compound  space group  case  method  remark  highest phonon wavenumber at q = 0 (without LO–TO splitting) [cm^-1]  observed
cubic TlCl (thallium(I) chloride)  Fm-3m  -  PBE  without LO-TO splitting  60  TlCl (Pm-3m): zone-centre TO phonon 63 cm⁻¹ (infrared reflectivity oscillator fit)
CsCl-type YRh  -  -2.25% [001] uniaxial strain, lateral dimensions fixed  PBEsol  without LO-TO splitting  154  -
SnSiO4  Cmmm  -  PBEsol  doubtful; without LO-TO splitting  827  -
tetragonal CaZnO2  P-4m2  -  PBEsol  without LO-TO splitting  477  -
orthorhombic Li2AgBi  Cmcm  -  PBE  without LO-TO splitting  340  -
cubic KMgH3 (potassium magnesium hydride)  Pm-3m  (001) in-plane biaxial strain of +1.5%, no out-of-plane cell relaxation  PBE  without LO-TO splitting  1150  -
trigonal HgTe (mercuric telluride)  P3221  -1% (0001) biaxial strain  r²SCAN  without LO-TO splitting  177  HgTe (zinc blende, F-43m): highest zone-centre phonon 116 cm⁻¹ (film, 1.5 K, resonant Raman scattering)
2H-tungsten diselenide  -  +1% (0001) biaxial strain  PBE+D3(BJ)  without LO-TO splitting  303  unstrained WSe2 (P63/mmc): highest zone-centre phonon 310 cm⁻¹ (resonant Raman scattering)
rhombohedral Al2S3 (aluminium sulfide)  R-3c  -  MACE-MPA-0 (machine-learned potential)  without LO-TO splitting  373  -
vacancy-ordered double perovskite cesium chloroplatinate  -  -  r²SCAN  without LO-TO splitting  331  highest zone-centre phonon 335 cm⁻¹ (powder, Raman)
monoclinic Cr3WMo2N6  Cm  -  SevenNet-l3i5 (machine-learned potential)  without LO-TO splitting  660  -
rhombohedral RbLaS2  R-3m  +2% (0001) biaxial strain  PBE  without LO-TO splitting  225  -
cubic Mo4FeSe8  F-43m  -  MACE-MPA-0 (machine-learned potential)  without LO-TO splitting  312  -
monoclinic HfSeTe  P2/m  -2.4% [100] uniaxial strain  PBE+D3(BJ)  without LO-TO splitting  205  -
orthorhombic Na2CdSe2  Ibam  -  PBEsol  without LO-TO splitting  201  -
tetragonal AgAuPd2In8  P422  -  PET-OMat-S (machine-learned potential)  without LO-TO splitting  158  -
trigonal LaScAl2O6  P-3m1  -  MACE-MPA-0+D3(BJ) (machine-learned potential)  without LO-TO splitting  799  -
rhombohedral Sc2InGaO6  R3  -  SevenNet-0 (machine-learned potential)  without LO-TO splitting  613  -
orthorhombic Ti2GaAl  Cmmm  -  r²SCAN  without LO-TO splitting  350  -
Zn2PI  P-6m2  at 0.5 GPa  PBEsol  without LO-TO splitting  228  -
SnSc2Te4  R-3m  -  rVV10  without LO-TO splitting  225  -
LiF (lithium fluoride)  -  -  RPBE+D3  without LO-TO splitting  250  highest zone-centre phonon 305.2 cm⁻¹
orthorhombic Zr2CuAuIn  Cmmm  -  MACE-MPA-0 (machine-learned potential)  without LO-TO splitting  219  -
monoclinic Sn3GeSi2N8  Pm  -  PET-MAD-S 1.6 (machine-learned potential)  without LO-TO splitting  907  -
zinc blende cuprous chloride  -  -2% [001] uniaxial strain  RPBE  without LO-TO splitting  108  unstrained CuCl (F-43m): highest zone-centre phonon 173 cm⁻¹ (single crystal, 80 K, Raman)
NaBiRu2O6  P4/mmm  -  MACE-MPA-0 (machine-learned potential)  without LO-TO splitting  714  -
SrCaNi4As4  C2/m  -  SevenNet-0 (machine-learned potential)  without LO-TO splitting  226  -
Mg2STe  R3m  -  PBEsol  without LO-TO splitting  344  -
rock-salt SrO  Fm-3m  -  SevenNet-0 (machine-learned potential)  without LO-TO splitting  194  highest zone-centre phonon 227 cm⁻¹ (infrared dielectric response)
3R-calcium disilicide  R-3m  -  PBEsol  without LO-TO splitting  419  CaSi2 (layered Zintl phase, R-3m): highest zone-centre phonon 415 cm⁻¹ (powder, Raman spectroscopy)
tetragonal LiFeP  P4/nmm  -3% [001] uniaxial strain  r²SCAN  without LO-TO splitting  429  -
trigonal Ga2AlN3  P3m1  -  PBEsol  without LO-TO splitting  746  -